Computed values

WTaIr2Co4 [Amm2]; r2SCAN (remark: doubtful); total magnetic moment per atom: 0.35 μB/atom
Bi2Se [P-3m1]; PBE+D3 (remark: doubtful); density of electronic states g(E) within roughly 0.4 eV on either side of the Fermi level: 0.496 states/eV per atom
bcc Au; PBEsol; density of electronic states g(E) within roughly 0.2 eV on either side of the Fermi level: 0.296 states/eV per atom; ⟨v_F⟩: 13.59 10⁵ m/s
Al2B2N3As [Amm2]; PBE; density of electronic states g(E) within roughly 0.2 eV on either side of the Fermi level: 0.128 states/eV per atom
Hf2SiN4 [I-42d], +2.4% biaxial strain in the (001) plane; PBE; out-of-plane strain normal to (001): -1.575 %
TiWN2 [P-6m2], at 2 GPa; PET-OMAD-S (machine-learned potential); volume: 9.5 A^3/atom
quartz (SiO2) [P3221], +1% uniaxial strain along [0001]; PBEsol; average lateral strain: -0.112 %
LaScAl2O6 [Fm-3m]; AM05; theoretical minimum direct energy gap: 1.800 eV
Os4Li3Si3 [C2/m]; PET-MAD-S 1.6 (machine-learned potential) (remark: without LO-TO splitting); ω_max(Γ): 567 cm^-1
Ag3Cu3Sn2 [Pmm2]; LDA; density of electronic states g(E) within roughly 0.2 eV on either side of the Fermi level: 0.282 states/eV per atom
ZnTe; PBE+D3(BJ); volume: 28.5 A^3/atom; vs measured: volume 28.22 Å³/atom (diffraction)
Sb2Se2Te [R-3m], +3% biaxial strain in the (0001) plane; PET-OMat-S+D3(BJ) (machine-learned potential); volume: 28.4 A^3/atom; vs measured: unstrained Sb2Se2Te (R3m): volume 28.79 Å³/atom (diffraction)
ZnO; PET-OMat-S (machine-learned potential); C44: 41.28 GPa; vs measured: C44 44.3 GPa (wurtzite)
Fe2Pt3Ni3 [P-4m2]; LDA (VWN); density of electronic states g(E) within roughly 0.2 eV on either side of the Fermi level: 0.964 states/eV per atom; spin polarization near E_F: -54.69 %; largest atomic spin magnetic moment: 2.951 Bohr magnetons
LuScSi2O7 [C2]; PBE (remark: doubtful: it includes the strain energy of another functional's geometry); heat of formation: -3.13 eV per atom
GeSnO4 [P-4m2]; PBE; heat of formation: -1.36 eV per atom
Cd2SSe [Pm], -0.5% uniaxial strain along [100]; PBEsol; conduction-band effective mass: 0.08 m_0
Ru9Pt [P-6m2], -1.5% biaxial strain in the (10-10) plane; GFN1-xTB (tight binding); volume: 14.3 A^3/atom
AgTlSe2 [P3m1]; WC (remark: doubtful: it includes the strain energy of another functional's geometry); heat of formation: -0.11 eV per atom
BiFeO3 [P4mm], on the lattice of BiRuO3; PBEsol; average distance from each atom to its closest neighbor: 2.036 angstrom; mean bond length between the Fe site and its 6 nearest neighbours: 1.993 angstrom
Cd3Hg3Be5ZnS12 [P31m], -3% biaxial strain in the (0001) plane; PBE; volume: 19.6 A^3/atom
MnS2 [Pnma]; PBEsol; density of electronic states g(E) within roughly 0.4 eV on either side of the Fermi level: 0.476 states/eV per atom; largest atomic spin magnetic moment: 2.086 Bohr magnetons; vs measured: MnS2 (pyrite, Pa-3): ordered moment 5 μB (for Mn)
B2 NiTi; PET-OMat-S (machine-learned potential) (remark: without LO-TO splitting); ω_max(Γ): 203 cm^-1
AlSb, on the lattice of GaSb; vdW-DF2; Voigt-Reuss-Hill Poisson ratio ν_VRH: 0.205; isotropic aggregate V_P: 4.375 km/s; polycrystalline shear wave velocity: 2.664 km/s; Debye temperature from elastic constants: 271.1 K; vs measured: unstrained AlSb (F-43m): Poisson's ratio 0.26 (polycrystal, 298 K), longitudinal speed of sound 4.91 km/s, transverse speed of sound 2.84 km/s; unstrained AlSb (zincblende, F-43m): Debye temperature 292 K (300 K)
SrCaZr2O6 [P4/mmm]; PBE; conduction-band effective mass: 0.50 m_0
La2AlFeO6 [P4/mmm]; PBE; mass density: 6.715 g cm⁻³; average distance from each atom to its closest neighbor: 2.066 angstrom; a-axis length: 3.825 angstrom; cell length c: 7.719 angstrom; mean bond length between the Al site and its 6 nearest neighbours: 1.907 angstrom
HfAuAl [F-43m]; optB88-vdW (remark: without LO-TO splitting); ω_max(Γ): 248 cm^-1
Cu3TaAs2I2 [Cmm2], at 6 GPa; PBE; volume: 22.2 A^3/atom
W2MoSi4Ge2 [C2], -3.6% biaxial strain in the (001) plane; PET-OMAD-S (machine-learned potential); energy difference ΔE with respect to the unstrained lattice: 46.77 meV/atom; mean in-plane stress σ_∥ (positive = tensile): -16.64 GPa
PtZrS4, sheet; PBEsol; average distance from each atom to its closest neighbor: 2.438 angstrom; thickness between the outermost atoms: 3.231 angstrom; a-axis length: 3.583 angstrom; b-axis length: 11.80 angstrom; mean bond length between the Pt site and its 6 nearest neighbours: 2.394 angstrom
Li4NiF7 [F-43m]; PBE (remark: doubtful); volume: 11.9 A^3/atom
WMoS2Se2 [P-6m2]; PBE+D3(BJ); theoretical bandgap energy: 0.60 eV; vs measured: WMoS2Se2 (alloy, P63/mmc): optical gap 1.74 eV (nanostructure, UV-Vis absorbance)